Formula; Symmetry; Case; Theory; Remark; Result; measured
hexagonal YPbPI2; P-6m2, No. 187; -; HSE06; -; calculated smallest direct gap 1.542 eV; -
orthorhombic SbTaN2O; Fmmm, No. 69; -; optB88-vdW; -; mean electron effective mass 0.21 electron masses; -
rhombohedral CsPt2S3; R-3m, No. 166; -; r2SCAN; -; formation energy -0.8 eV per atom; -
tetragonal Fe2CoNi2; I4mm, No. 107; -; MACE-MPA-0 (machine-learned potential); without LO-TO splitting; highest zone-center phonon frequency 241 cm⁻¹; -
cubic cesium lead chloride; -; -; PET-OMat-S (machine-learned potential); without LO-TO splitting; highest zone-center phonon frequency 110 cm⁻¹; -
monoclinic Al3BN4; Pm, No. 6; -; PET-MAD-S 1.6 (machine-learned potential); -; volume 9 Å³ per atom; -
cubic TiGe; F-43m, No. 216; -; vdW-DF-cx; -; volume 25 Å³ per atom; -
monoclinic B2NP; Cm, No. 8; +2.4% uniaxial strain along [001], other dimensions held; HSE06; -; calculated band gap 0.0 eV; -
rhombohedral InAlO3; R-3c, No. 167; -; PBE; -; mean electron effective mass 0.27 electron masses; -
ZrPtS2Se2; -; free-standing 2D crystal, +0.75% biaxial strain in its plane; r2SCAN; -; "hole mass (harmonic mean over directions) 0.748 m_e; energy relative to the unstrained cell 1.035 meV/atom; mean in-plane stress, positive in tension 0.628 N/m"; -
trigonal Ga4Te2SeS; P3m1, No. 156; -; PBE+D3(BJ); -; volume 26 Å³ per atom; -
trigonal PbSiC2; P3m1, No. 156; -3% biaxial strain in the (0001) plane; LDA; -; volume 13 Å³ per atom; -
Pd3PtGe2Si2; Pm; -; vdW-DF; -; calculated band gap 0.0 eV; -
TaWMo; Fmm2; -0.8% biaxial strain in the (001) plane; PBEsol; -; "density of states within about 0.2 eV of the Fermi level 0.458 states/eV per atom; mean Fermi velocity 8.184 10⁵ m/s"; -
antiperovskite Fe3GaC; -; spins alternating (111) planes; PBE; -; net magnetic moment 0.0 μB per atom; -
B3 aluminum antimonide; -; -; PET-OMat-S (machine-learned potential); -; "Vickers hardness (empirical estimate) 4.260 GPa; longitudinal speed of sound in a polycrystal 4.611 km/s; transverse speed of sound in a polycrystal 2.628 km/s; elastic Debye temperature 279.1 K"; Knoop hardness 4 GPa, longitudinal speed of sound 4.91 km/s, transverse speed of sound 2.84 km/s, Debye temperature 292 K
trigonal ScAl2N3; P3m1, No. 156; +1% biaxial strain in the (0001) plane; PBE0; -; calculated smallest direct gap 5.021 eV; -
trigonal vanadium disulfide (VS2); P-3m1, No. 164; -; PBE+D3(BJ); -; "density of states within about 0.2 eV of the Fermi level 0.687 states/eV per atom; mean Fermi velocity 3.399 10⁵ m/s; energy relative to the Imma structure -421.3 meV/atom"; -
tetragonal Ti2TaNbRu4; P4/mmm, No. 123; +2% uniaxial strain along [110]; r2SCAN; -; mean transverse strain -0.736 %; -
cubic perovskite STO; -; started as Pm-3m; PBE0; -; calculated band gap 4.2 eV; band gap 3.2 eV (bulk)
orthorhombic Al2B4N3As3; Amm2, No. 38; -; HSEsol; -; calculated smallest direct gap 1.749 eV; -
rhombohedral Hf2CSi; R-3m, No. 166; +1.12% shear strain between [11-20] and [0001]; PBE; -; "mean distance to the nearest neighbour 2.408 Å; shortest distance from C to its first shell of neighbours 2.283 Å; longest distance from C to its first shell of neighbours 2.286 Å"; -
6H-silicon carbide; -; +1.8% shear strain between [11-20] and [0001]; EDIP (force field); -; "energy relative to the unstrained cell 1.490 meV/atom; shear stress 2.550 GPa"; -
orthorhombic WCrGe2Si2; Amm2, No. 38; -1% biaxial strain in the (100) plane; PBE; -; "longest distance from W to its first shell of neighbours 2.701 Å; strain normal to the (100) plane 0.372 %"; -
orthorhombic SrHfCo2Ga10; Pmmm, No. 47; -; MACE-MPA-0 (machine-learned potential); -; volume 17 Å³ per atom; -
rhombohedral Al5P2As3; R3m, No. 160; -; LDA; -; volume 21 Å³ per atom; -
tetragonal CaTiB4C4; P4/m, No. 83; -; LDA; -; density of states within about 0.2 eV of the Fermi level 0.136 states/eV per atom; -
B2 cobalt aluminide; Pm-3m, No. 221; -; PET-OMat-S (machine-learned potential); -; energy relative to the P2/m structure -177.9 meV/atom; -
orthorhombic YCuOS; Pmm2, No. 25; +1.6% biaxial strain in the (001) plane; PBEsol; doubtful; mean in-plane stress, positive in tension 3.001 GPa; -
Sb2S3; R-3m; -; PET-OMat-S+D3(BJ) (machine-learned potential); -; "shear modulus (Hill average) 20.03 GPa; Young's modulus (Hill average) 51.11 GPa; elastic constant C11 81.41 GPa; elastic constant C12 28.93 GPa; elastic constant C13 23.98 GPa; elastic constant C33 43.47 GPa"; -
BaPb2Sn3O9; P4/mmm; -; PBE; doubtful; hole mass (harmonic mean over directions) 1.341 m_e; -
tetragonal Ba2ScTaO6; P4/mmm, No. 123; on the lattice of Ba2AlTaO6; PBEsol; doubtful; "mean electronic relative permittivity 5.248; long-wavelength refractive index (mean over directions) 2.291"; -